Computed values

[PBEsol] Ge2IrNi [Pmc2_1]: atomic volume = 14.3 A^3/atom
[HSE06] BiBrCdCl5Rb [P1]: atomic volume = 35.1 A^3/atom
[SevenNet-0 (machine-learned potential)] FePd2RuSc4 [P4/mmm]: atomic volume = 16.9 A^3/atom
[HSEsol] hexagonal CdTe: atomic volume = 34.0 A^3/atom; vs measured: CdTe (F-43m): volume 34.01 Å³/atom (diffraction)
[r2SCAN] Zr4CuGa [P4/mcc]: atomic volume = 19.8 A^3/atom
[PBEsol] CoNi4 [I4/m]: atomic volume = 10.4 A^3/atom
[r2SCAN] Ni2PtRh21 [Immm]: atomic volume = 13.6 A^3/atom
[HSE06] Cd2MgS2Te2Zn [Cmm2]: atomic volume = 27.9 A^3/atom
[PBEsol] Co5Ir2PtRu2 [C2/m]: atomic volume = 12.3 A^3/atom
[AFQMC] Be2C [Fm-3m]: atomic volume = 6.8 A^3/atom; vs measured: volume 6.77 Å³/atom (diffraction)
[PET-MAD-S 1.6 (machine-learned potential)] La4ZnCdAs8 [I-42m]: atomic volume = 24.6 A^3/atom
[r2SCAN] Hf2Ni2Zn3 [C2/m]: atomic volume = 14.9 A^3/atom
[PET-OMAD-S (machine-learned potential)] CuPd12PtTaV [Immm]: atomic volume = 14.4 A^3/atom
[PET-OMat-S (machine-learned potential)] FeNi6Pt5 [Immm]: atomic volume = 13.0 A^3/atom
[r2SCAN] PbSe6Sn5 [C2/m]: atomic volume = 27.6 A^3/atom
[HSE06] Al4Ga2InN10Sc3 [C2]: atomic volume = 12.2 A^3/atom
[PET-MAD-S 1.6 (machine-learned potential)] CN2Si3W6 [P2]: atomic volume = 12.9 A^3/atom
[MACE-MPA-0 (machine-learned potential)] NiSSe [P2_13]: atomic volume = 16.1 A^3/atom
[MACE-MPA-0 (machine-learned potential)] Br2Pb3S2 [C2/m]: atomic volume = 34.9 A^3/atom
[r2SCAN] Co3PdNi2 [P-6m2]: atomic volume = 11.5 A^3/atom
[EAM (force field)] CuNi2Ti [P4/mmm] (remark: doubtful: it relaxed to a cell whose proportions differ from the given one's by over 8%): atomic volume = 13.0 A^3/atom
[PBEsol] Ti4Zn2AlGa5 [Cm]: atomic volume = 15.0 A^3/atom
[PBEsol] HgMg2Se3 [Cc]: atomic volume = 27.0 A^3/atom
[SevenNet-l3i5 (machine-learned potential)] Pb2SnSTeSe [Cm]: atomic volume = 30.3 A^3/atom
[PBEsol] AuBi2Y [P4/nmm]: atomic volume = 25.2 A^3/atom
[rev-vdW-DF2] Hf3S4Se2SnTe2 [Cm]: atomic volume = 25.8 A^3/atom
[HSE06] Hg2S5Zn3 [Imm2]: atomic volume = 22.2 A^3/atom
[HSE06] HfNi6Zn [P-6m2] (remark: doubtful): atomic volume = 12.1 A^3/atom
[PET-MAD-S 1.6 (machine-learned potential)] SeSnTe [Pnma]: atomic volume = 34.6 A^3/atom
[r2SCAN] Pd5Pt3Zn3 [Cm]: atomic volume = 14.7 A^3/atom
[PET-OMat-S (machine-learned potential)] GaSb [Cmc21]: atomic volume = 30.0 A^3/atom
[PBEsol] O8Sr3Ta2 [R-3m]: atomic volume = 15.6 A^3/atom